At the r2SCAN+D3(BJ) level, CS14 (space group R-3m) (at 4.5 GPa) shows a volume of 20.8 Å³ per atom. When CS14 (R-3m) at ambient pressure is measured, the volume is 25.30 Å³/atom (diffraction).